DFT results

[GGA-PBEsol] CsCl-type MnRh, biaxial ε∥ = +2.4%, (110) plane (remark: without LO-TO splitting): ω_max(Γ) = 233 cm⁻¹
[GGA-PBEsol] Y2AgAuTe (space group P-6m2), at 3 GPa (remark: without LO-TO splitting): ω_max(Γ) = 209 cm⁻¹
[GGA-PBEsol] Ag2Ga2S3Te (space group C2), +1.5% biaxial strain in the (010) plane (remark: without LO-TO splitting): ω_max(Γ) = 331 cm⁻¹
[r²SCAN] Ir4Ni (space group R-3m), biaxial ε∥ = -1%, (0001) plane (remark: without LO-TO splitting): ω_max(Γ) = 262 cm⁻¹
[rVV10] K2ThBr6 (space group P-31m), -1% [11-20] uniaxial strain (remark: without LO-TO splitting): ω_max(Γ) = 170 cm⁻¹
[PET-OMat-S (machine-learned potential)] NbTi3Si4 (space group Pmm2) (remark: without LO-TO splitting): ω_max(Γ) = 406 cm⁻¹
[SevenNet-0 (machine-learned potential)] rock-salt PbTe (space group Fm-3m), +2.4% uniaxial strain along [111] (remark: without LO-TO splitting): ω_max(Γ) = 48 cm⁻¹ [experiment: unstrained PbTe (Fm-3m): highest zone-centre phonon 31.69 cm⁻¹ (300 K, zone-centre TO phonon)]
[SevenNet-l3i5 (machine-learned potential)] ZrAuAg4 (space group P6/mmm), on the lattice of ZrAuZn4 (remark: without LO-TO splitting): ω_max(Γ) = 295 cm⁻¹
[HSE] InAl5As3P3 (space group P3m1), -1% biaxial strain in the (0001) plane (remark: without LO-TO splitting): ω_max(Γ) = 472 cm⁻¹
[PET-MAD-S 1.6 (machine-learned potential)] AgCu2I4 (space group P-42m) (remark: without LO-TO splitting): ω_max(Γ) = 160 cm⁻¹
[GGA-PBEsol] IrSb3 (space group Im-3) (remark: without LO-TO splitting): ω_max(Γ) = 214 cm⁻¹
[r²SCAN] CoAg5 (space group Cmmm) (remark: not the ground state; without LO-TO splitting): ω_max(Γ) = 174 cm⁻¹
[HSE] ordered Cs0.25Rb0.5K0.25F (space group Imm2) (remark: without LO-TO splitting): ω_max(Γ) = 293 cm⁻¹
[GGA-PBEsol] wurtzite BeO, +2% [1-100] uniaxial strain (remark: without LO-TO splitting): ω_max(Γ) = 862 cm⁻¹ [experiment: unstrained BeO (bromellite, P63mc): highest zone-centre phonon 1097 cm⁻¹ (Raman)]
[GGA-PBEsol] rutile VO2 (space group P42/mnm), +1% uniaxial strain along [110] (remark: without LO-TO splitting): ω_max(Γ) = 686 cm⁻¹ [experiment: unstrained VO2 (low-temperature phase, P21/c): highest zone-centre phonon 710 cm⁻¹ (infrared-active, E perpendicular to a_m, infrared spectroscopy)]
[GGA-PBEsol] BaNaAuF6 (space group C2) (remark: without LO-TO splitting): ω_max(Γ) = 624 cm⁻¹
[MACE-MPA-0 (machine-learned potential)] FeGa2S4 (space group P-42m) (remark: not the ground state; without LO-TO splitting): ω_max(Γ) = 313 cm⁻¹
[r²SCAN] Cs2PbCl2At2 (space group I4/mmm), -1% [110] uniaxial strain (remark: without LO-TO splitting): ω_max(Γ) = 119 cm⁻¹
[PET-OMat-S (machine-learned potential)] CaPdGeSi2 (space group I4mm) (remark: without LO-TO splitting): ω_max(Γ) = 310 cm⁻¹
[SevenNet-l3i5+D3(BJ) (machine-learned potential)] ZnIn2Te4 (space group R3m) (remark: without LO-TO splitting): ω_max(Γ) = 176 cm⁻¹ [experiment: ZnIn2Te4 (I-4): highest zone-centre phonon 171 cm⁻¹ (far-infrared reflectivity)]
[GGA-PBEsol] ordered In0.6Al0.4As (space group R3m) (remark: without LO-TO splitting): ω_max(Γ) = 358 cm⁻¹
[GGA-PBEsol] Ce3FeN (space group Pm-3m) (remark: not the ground state; without LO-TO splitting): ω_max(Γ) = 425 cm⁻¹
[PET-OMat-S (machine-learned potential)] Ga7NAs6 (space group R3) (remark: without LO-TO splitting): ω_max(Γ) = 477 cm⁻¹
[SevenNet-0 (machine-learned potential)] ordered LiTa0.75Nb0.25O3 (space group Im-3m) (remark: without LO-TO splitting): ω_max(Γ) = 942 cm⁻¹
[PET-OMat-S (machine-learned potential)] L12 Mn3Ge, +2% equibiaxial strain in (001), other strain components zero (remark: without LO-TO splitting): ω_max(Γ) = 282 cm⁻¹
[GGA-PBEsol] Ti6IrBi (space group Pm-3), biaxial ε∥ = +1%, (001) plane (remark: without LO-TO splitting): ω_max(Γ) = 307 cm⁻¹
[MACE-MPA-0 (machine-learned potential)] Mg4InGaAs2N8 (space group Pm) (remark: without LO-TO splitting): ω_max(Γ) = 716 cm⁻¹
[GGA-PBEsol] RbPbH2 (space group C2) (remark: without LO-TO splitting): ω_max(Γ) = 1388 cm⁻¹
[GGA-PBEsol] ordered Hf0.5Zr0.5Ag (space group P4mm) (remark: without LO-TO splitting): ω_max(Γ) = 197 cm⁻¹
[r²SCAN] Pt5InP (space group P4/mmm) (remark: without LO-TO splitting): ω_max(Γ) = 338 cm⁻¹
[HSE] SrPtO3 (space group Imma) (remark: without LO-TO splitting): ω_max(Γ) = 706 cm⁻¹
[HSE] TiIrPtAu (space group Pmmm), fixed TiIrPtNi cell (remark: without LO-TO splitting): ω_max(Γ) = 272 cm⁻¹